When orthorhombic Al3Rh4Ir2Ge3 (No. 47) is calculated with PET-OMat-S (machine-learned potential), the lowest Γ-point phonon frequency excluding acoustic modes (imaginary reported as negative) is 37.19 cm-1.
We ran TASK on triclinic C4H8N3O4As (No. 1) (at the lattice parameters of C4H8N3O4P) (remark: doubtful) and found that its electron band mass is 6.59 m₀.
When BeSe (P63/mmc) (at 4 GPa) is calculated with HSE06 hybrid DFT, the (V − V0)/V0 is -3.782 %.
When tetragonal NiBa2O2F2 (No. 139) is calculated with optB88-vdW, the average DOS within approximately ±0.2 eV of the Fermi level is 0.479 states/eV per atom, the spin polarisation of the electronic states near the Fermi level is -77.99 % and the maximum spin magnetic moment on a single atom is 0.877 Bohr magnetons.
When monoclinic Ti3CaSr2O9 (No. 6) is calculated with DFT (PBEsol), the volume per atom is 11.6 Å3/atom.
In the lab, K2ReCl6 (Fm-3m) shows an ordered moment of 2.7 μB (for Re, neutron diffraction). When antifluorite K2ReCl6 (Fm-3m) is calculated with WC (remark: not the ground state), the maximum spin magnetic moment on a single atom is 1.973 Bohr magnetons and the median optical transition energy is 7.978 eV.
When rhombohedral TiMgCl6 (No. 148) is calculated with SevenNet-l3i5 (machine-learned potential), the volume per atom is 23.6 Å3/atom.
As measured, unstrained SnCdCu2Se4 (tetragonal, I-42m) has a band gap of 0.96 eV. When tetragonal SnCdCu2Se4 (No. 82) (at the lattice parameters of Cu2ZnSnSe4) is calculated with DFT (PBEsol), the computed energy gap is 0.00 eV.
We ran PET-OMat-S (machine-learned potential) on MgYPd (P63/mmc) and found that its relative energy E_rel (reference: P-62m structure) is 91.67 meV/atom.
We ran rev-vdW-DF2 on orthorhombic Ga3Al3Rh4Ir2 (No. 47) and found that its computed energy gap is 0.00 eV.
When monoclinic ZrSn3SSe7 (No. 8) is calculated with rVV10, the computed energy gap is 0.00 eV.
Measurements on unstrained ErNiSb (F-43m) find a volume of 20.55 Å³/atom (diffraction). When half-Heusler ErNiSb (F-43m) (+1% biaxial strain in the (110) plane) is calculated with DFT (PBEsol), the volume per atom is 20.6 Å3/atom.
When monoclinic CHN5O3 (No. 9) (-2.4% [001] uniaxial strain, lateral dimensions fixed) is calculated with PET-MAD-S 1.6+D3(BJ) (machine-learned potential), the E_strain is 0.589 meV/atom and the axial stress under uniaxial loading (tensile positive) is -0.727 GPa.
In the lab, unstrained CdGeP2 (chalcopyrite, I-42d) shows a refractive index of 3.15 (at 10600 nm). When chalcopyrite CdGeP2 (No. 122) (biaxial ε∥ = +2.4%, (110) plane) is calculated with HLE17, the strong-absorption onset (α = 10 μm⁻¹) is 1.935 eV, the R(589 nm) is 38.91 %, the refractive index n (λ = 589 nm) is 4.072, the extinction coefficient k at 589 nm is 0.968, the refractive index n (λ = 193 nm) is 1.558 and the extinction coefficient k at 193 nm is 2.238.
We ran BEEF-vdW on cubic NbAlCa2O6 (No. 225) and found that its ΔEf is -3.04 eV/atom.
When tetragonal Zn4PbSe5 (No. 119) is calculated with TASK, the electron band mass is 0.65 m₀.